Calculations on TbPtAs (P63/mmc) with DFT (r2SCAN) yield an E_form of -1.41 eV atom⁻¹.
Calculations on Ca5B3N6 (Im-3m) with DFT (r2SCAN) yield a calculated band-gap energy of 0.00 eV.
Calculations on the (001) surface of PrMg8Zn4 (I4/mmm) with DFT (r2SCAN) yield a specific surface energy of 0.98 J/m2.
Calculations on a neutral W-site vacancy (VW) in orthorhombic scandium tungstate with DFT (r2SCAN) yield a change in total supercell magnetisation on introducing a vacancy of 2 μ_B.
Calculations on BaSiTeO6 (P312) with DFT (r2SCAN) yield an E_form of -2.29 eV atom⁻¹.
Calculations on Mg3(BO3)F3 (P63/m) with a hybrid's calculation of manganese's light (HSE06 ΔSCF on r2SCAN+U's structure, scaled to measurement) yield a luminescence energy of divalent manganese of 1.878 eV.
Calculations on a Ca-on-Ti substitution (CaTi) in bismuth tetratitanate (Bi2Ti4O11) (C2/m) with the study of a defect in HSE06 (with r2SCAN's lattice and size correction) yield a HSE06 defect acceptor level above the VBM of 0.97 eV and a HSE06 energy separation between the deepest defect level and the nearest band edge of 0.97 eV.
With DFT (r2SCAN), we obtain for lead metaniobate (PbNb2O6) (Pnma) a volume of 13.4 Å³ per atom. Measurements on PbNb2O6 (R3m) find a volume of 13.62 Å³/atom (diffraction).